NbCrN in P4/nmm (+1% uniaxial strain along [001]) was studied in PBEsol, where its V/N equals 11.0 Å³ per atom. Experimentally, unstrained NbCrN (P4/nmm) has a volume of 11.36 Å³/atom (diffraction).
Al2CO (aluminum monoxycarbide) in I-42d, no. 122 was studied in PBEsol, where its V/N equals 11.2 Å³ per atom.